Simulation summary

When C49 Si2Zr is calculated with BEEF-vdW, the a-axis lattice constant is 3.699 Å, the b-axis lattice constant is 14.791 Å and the c-axis length is 3.673 Å. Experiment gives it a = 3.698, b = 14.761, c = 3.665 Å (X-ray powder diffraction, on the paper's own axes).